Computed values

When Li$_{3}$SbNi$_{2}$O$_{6}$ (space group C2/m, No. 12) (C2/m chemical order, 67% hetero-pairs) is calculated with DFT-PBE, the length of lattice vector a is 5.228 Å, the length of lattice vector b is 9.056 Å, the lattice parameter c is 5.178 Å, the mass density is 5.118 g/cm³ and the mean nearest-neighbour distance is 2.066 Å. Experiment gives Li3SbNi2O6 (C2/m) a = 5.183, b = 8.968, c = 5.158 Å (powder, X-ray diffraction, on the paper's own axes).
When Ni2CuIn (space group F-43m) is calculated with MACE-MPA-0 (machine-learned potential), the c$_{11}$ is 132.5 GPa, the c$_{12}$ is 139.3 GPa and the c$_{44}$ is 77.99 GPa.
We ran optB88-vdW on HfRuB (space group P-62m) and found that its formation energy is -0.8 eV/atom.
When Lu$_{2}$PCl$_{2}$Br (space group P2/m, No. 10) is calculated with PBE+D3(BJ) (remark: doubtful), the formation energy is -1.6 eV/atom.
When Ta$_{3}$Al$_{2}$C$_{3}$Si$_{2}$ (space group R3m, No. 160) is calculated with DFT-PBEsol, the density of states within about 0.2 eV of the Fermi energy is 0.231 states/eV per atom.
When Sn$_{2}$Re$_{2}$S$_{7}$Se (space group P3m1, No. 156) is calculated with PBE+D3(BJ), the mass density is 6.336 g/cm³, the mean nearest-neighbour distance is 2.508 Å, the length of lattice vector a is 3.427 Å, the lattice parameter c is 23.54 Å and the average distance from the Re site to its 6 nearest neighbors is 2.425 Å.
We ran PET-OMat-S (machine-learned potential) on anatase (titanium dioxide) (remark: without LO-TO splitting) and found that its ω$_{max}$(Γ) is 605 1/cm. In experiments on it, the highest zone-centre phonon is 639 cm⁻¹ (anatase, powder, Raman).
When HfSi4C5 (space group R3m) is calculated with DFT-PBE, the V/N is 11 A^3/atom.
When orthorhombic AsBrSn2 (space group No. 38) (under 0.5 GPa) is calculated with DFT (LDA), the ⟨v$_{F}$⟩ is 4.908 10⁵ m/s.
We ran DFT-PBE on PdCuIn (space group P3m1, No. 156) (constrained to the NiCuIn lattice) and found that its density of states within about 0.2 eV of the Fermi energy is 0.340 states/eV per atom.
When In$_{2}$GaAl$_{2}$P$_{5}$ (space group Cm, No. 8) ((001) plane strained biaxially by -1%) is calculated with DFT-PBE, the maximum first-shell Al–neighbour separation r$_{max}$ is 2.406 Å and the ε$_{zz}$ (z normal to the (001) plane) is 0.785 %.
When Al4P3As (space group Amm2) is calculated with LDA (VWN), the m$_{h}$* (harmonic average over directions) is 0.315 mₑ.
When alpha-chromia (under 2.5 GPa) is calculated with DFT-PBE, the magnetization M is 0.0 μ_B/atom.
We ran DFT-PBEsol on PbMgZnN$_{2}$ (space group P2/c, No. 13) and found that its computed E$_{g}$ is 0.0 eV.
We ran DFT (r2SCAN) on ZrSiC2 (space group P3m1) and found that its formation energy is -0.2 eV/atom.
When VMoSi (space group P-62m, No. 189) (under 3 GPa) is calculated with PET-MAD-S 1.6 (machine-learned potential), the V/N is 14 A^3/atom.
We ran DFT-PBEsol on Co2PtNiSi4 (space group Pm) (on the lattice of Ir2PtNiSi4) and found that its density of states within about 0.2 eV of the Fermi energy is 0.293 states/eV per atom.
We ran DFT-PBE on Ga$_{2}$AlAs$_{3}$ (space group I-4m2, No. 119) (uniaxially strained by +3% along [110]) and found that its mean transverse strain ε$_{trans}$ is -0.866 %.
We ran DFT-PBE on rock-salt lithium iodide (remark: without LO-TO splitting) and found that its ω$_{max}$(Γ) is 117 1/cm. In experiments on LiI (Fm-3m), the highest zone-centre phonon is 144 cm⁻¹ (film, far-infrared transmission).
When MgAg (space group R-3m, No. 166) ((0001) plane strained biaxially by -4.5%) is calculated with SevenNet-l3i5 (machine-learned potential), the strain energy is 22.01 meV per atom and the avg. in-plane stress (+ = tension) is -4.530 GPa.
We ran DFT-PBE on α-silicon nitride (space group P31c, No. 159) (remark: doubtful) and found that its m$_{h}$* (harmonic average over directions) is 1.408 mₑ.
When Hg$_{6}$S$_{2}$Se$_{3}$Te (space group P3m1, No. 156) ((0001) plane strained biaxially by -2%) is calculated with Stillinger-Weber (force field), the V/N is 27 A^3/atom.
We ran RPBE on LuTaO4 (space group P-4m2) and found that its computed minimum direct band gap is 2.811 eV.
When TaWO$_{4}$ (space group I4$_{1}$md, No. 109) is calculated with DFT (r2SCAN), the computed E$_{g}$ is 0.0 eV.